First-principles data

Crystal; Symmetry; Case; Theory; Remark; Result; measured
sodium orthogermanate; P-1; -; PBE+D3(BJ); doubtful; hole effective mass (harmonic mean over directions) 6.155 m₀; -
GeSi3O8; C2; -; DFT (PBE); -; K_0 17 GPa; -
ordered Ge0.25Si0.75; R3m; +2.4% biaxial strain parallel to (0001); RPBE; -; theoretical band gap 0.51 eV; -
layered hexagonal aluminum nitride; -; uniaxial strain ε = +2.4% along [0001]; MACE-MPA-0+D3(BJ) (machine-learned potential); -; mean atomic volume 9.8 Å³/atom; unstrained AlN (P63mc): volume 10.43 Å³/atom (diffraction)
ordered W0.5Mo0.5O3; P4mm; P = 4.5 GPa; MACE-MPA-0 (machine-learned potential); -; mean atomic volume 14.1 Å³/atom; -
lithium gallium oxide; P4/mmm; -; LAK; -; mean atomic volume 8.5 Å³/atom; LiGaO2 (Pna21): volume 10.75 Å³/atom (diffraction)
A15 V3Pt; Pm-3n; +3% biaxial strain parallel to (110); SevenNet-0 (machine-learned potential); -; "strain energy per atom 10.78 meV atom⁻¹; direction-averaged in-plane stress σ_ip (positive for tension) 5.957 GPa"; -
CoFe; R-3m; -; MEAM (force field); -; ΔE relative to P21/m -18.72 meV atom⁻¹; -
BAlN2; P-4m2; -; DFT (PBE); without LO-TO splitting; highest Γ-point phonon frequency 925 1/cm; -
ordered AlP0.5As0.5; R3m; -; PBE+D3; -; "hole effective mass (harmonic mean over directions) 0.282 m₀; G_H 44.55 GPa; VRH Young's modulus 112.0 GPa; elastic constant C11 144.7 GPa; elastic constant C12 47.31 GPa"; -
Y2Sc2GaN5; R3m; -; DFT (PBEsol); -; average electron effective mass 0.27 m₀; -
gallium niobate; Pmc21; -; DFT (PBE); -; "crystallographic density D_x 4.940 g/cc; mean nearest-neighbor separation 1.943 Å; cell parameter a 3.031 Å; unit-cell parameter b 5.026 Å; unit cell dimension c 10.00 Å; mean distance between the niobium site and the 6 closest atoms 2.000 Å"; -
CsPt2Se3; R-3m; -; PET-OMAD-S+D3(BJ) (machine-learned potential); -; mean atomic volume 25.8 Å³/atom; -
CuNiO4; -; sheet, in-plane ε_xx = ε_yy = +2%; DFT (r2SCAN); -; ionization energy 8.01 eV; -
B1 strontium selenide; -; uniaxial strain ε = -1.2% along [001]; SevenNet-0 (machine-learned potential); -; "strain energy per atom 1.110 meV atom⁻¹; axial stress under uniaxial loading (tensile positive) -0.967 GPa"; -
thortveitite-type indium germanate; -; -; DFT (PBEsol); -; average electron effective mass 0.24 m₀; -
ZrNbCN; R3m; +1% uniaxial strain along [11-20]; DFT (PBEsol); -; theoretical band gap 0.00 eV; -
ordered Sn0.125Ge0.125Si0.75; P1; -; DFT (PBE); -; mean atomic volume 22.5 Å³/atom; -
ZnMg; P4/mmm; -; DFT (PBEsol); without LO-TO splitting; highest Γ-point phonon frequency 222 1/cm; -
anatase (titania); -; +3% biaxial strain parallel to (001); Buckingham (force field); without LO-TO splitting; highest Γ-point phonon frequency 709 1/cm; unstrained TiO2 (anatase, I41/amd): highest zone-centre phonon 639 cm⁻¹ (powder, Raman)
Sb2Se2Te; R-3m; -; PBEsol+D3(BJ); doubtful: the gap is so narrow that the bands may be crossed or inverted; theoretical band gap 0.09 eV; -
As4P3I3; -; sheet, +1% biaxial strain in its plane; DFT (r2SCAN); doubtful; ionization energy 5.57 eV; -
LaSc2N3; P-3m1; -; MACE-MPA-0 (machine-learned potential); without LO-TO splitting; highest Γ-point phonon frequency 581 1/cm; -
Fe2AlB2; Cmmm; -; DFT (PBE); -; mean atomic volume 9.2 Å³/atom; volume 9.28 Å³/atom (diffraction)